Computed values

HSE06 gives W2B (I4/mcm) (+5.4% shear strain between [001] and [100]) a computed energy band gap of 0.0 eV. Experiment gives unstrained W2B (I4/mcm) a band gap of 0 eV (a metal, no gap).

r²SCAN gives Cs2GeCl5Br (No. 107) a cell parameter a of 7.420 Å, a c-axis length of 10.27 Å, a volumetric mass density of 3.499 g/cm^3 and a mean nearest-neighbour distance of 2.638 Å.

mBEEF gives GeCN2 (No. 194) an atomic volume of 14 Å³/atom.

r²SCAN gives Ca2NiCd3Ga4 (P-4m2) a ΔH_f of -0.3 eV per atom.

OFR2 predicts that Ta3Os (No. 223) has an atomic volume of 17 Å³/atom.

HSE06 predicts that Sn2SiGe2 (R3m) (remark: doubtful) has a computed min. direct gap of 0.385 eV.

PBEsol predicts that NbMnGaC (No. 187) has a volumetric mass density of 7.667 g/cm^3, a mean nearest-neighbour distance of 2.187 Å, a cell parameter a of 3.022 Å, a c-axis length of 12.58 Å and a mean distance between the niobium site and the 3 closest atoms of 2.189 Å.

r²SCAN predicts that Pb2STe (R3m) (+0.5% biaxial strain in the (0001) plane) has an atomic volume of 31 Å³/atom.

LDA predicts that KScSeTe (No. 160) has a m_e* of 0.57 m₀.

GW (G₀W₀@r2SCAN) predicts that Ba2CdSeO6 (No. 225) (in the unit cell of Ba2MgSeO6) has a threshold energy for strong absorption (10 per micrometer) of 5.268 eV, a R at 589 nm of 12.00 %, a n(589 nm) of 2.060, a k at 589 nm of 0.000, a n(193 nm) of 2.182 and a k at 193 nm of 0.136.

WC predicts that ZrSiS (No. 129) (under biaxial strain of -3% in the (110) plane) (remark: without LO-TO splitting) has a top zone-centre optical mode of 438 cm^-1. In the lab, unstrained ZrSiS (tetragonal PbFCl-type, P4/nmm) shows a highest zone-centre phonon of 347 cm⁻¹ (single crystal, 300 K, Raman spectroscopy).

PET-OMat-S (machine-learned potential) gives In3GaTa4O16 (No. 5) (remark: without LO-TO splitting) a top zone-centre optical mode of 791 cm^-1.

PBEsol gives Cu2CrGeSe4 (Pmn21) a magnetic moment of 0.5 Bohr magnetons per atom.

PET-OMat-S (machine-learned potential) predicts that Sn3CdS4 (Pm-3m) has a speed of sound (longitudinal, polycrystalline) of 4.260 km s⁻¹, a shear sound speed (polycrystalline) of 2.287 km s⁻¹ and a θ_D^el of 263.4 K.

PBEsol gives Al3GaBP5 (No. 8) (-2% uniaxial deformation along [001]) a harmonic average of the effective mass of holes over crystal directions of 0.299 m₀, a strain energy per atom of 2.479 meV per atom and a stress along the uniaxial loading direction (positive for tension) of -2.092 GPa.

LDA gives ordered Zr0.5Ti0.5O2 (No. 47) (+1.2% uniaxial deformation along [010]) a m_e* of 0.89 m₀.

r²SCAN predicts that Sr4Al2Ge2AsP (No. 6) has a ΔH_f of -0.9 eV per atom.

PBEsol predicts that Ag3P (No. 221) (remark: without LO-TO splitting) has a top zone-centre optical mode of 371 cm^-1.

HSE06+D3(BJ) predicts that BiSb7O12 (P1) has a computed min. direct gap of 3.290 eV.

LDA gives MgCdSc3Ag (No. 139) (under biaxial strain of +2% in the (110) plane) an electronic DOS in a window of about ±0.4 eV centered on the Fermi energy of 1.103 states/eV per atom.

r²SCAN gives BiMnO3 (No. 15) (ferromagnetic order) a computed energy band gap of 0.0 eV. In experiments on BiMnO3 (monoclinic distorted perovskite, C2/c), the band gap is 0.9 eV (powder, soft X-ray emission and absorption).

HSE06+D3(BJ) predicts that PtS2Cl6 (No. 2) (1 GPa) has a computed energy band gap of 3.1 eV.

r²SCAN predicts that LiSb3O8 (No. 14) (remark: doubtful) has a harmonic average of the effective mass of holes over crystal directions of 2.381 m₀.

MACE-MPA-0 (machine-learned potential) gives MgIr2S6 (Cmmm) a lowest Γ-point phonon frequency excluding acoustic modes (imaginary reported as negative) of -63.28 cm^-1.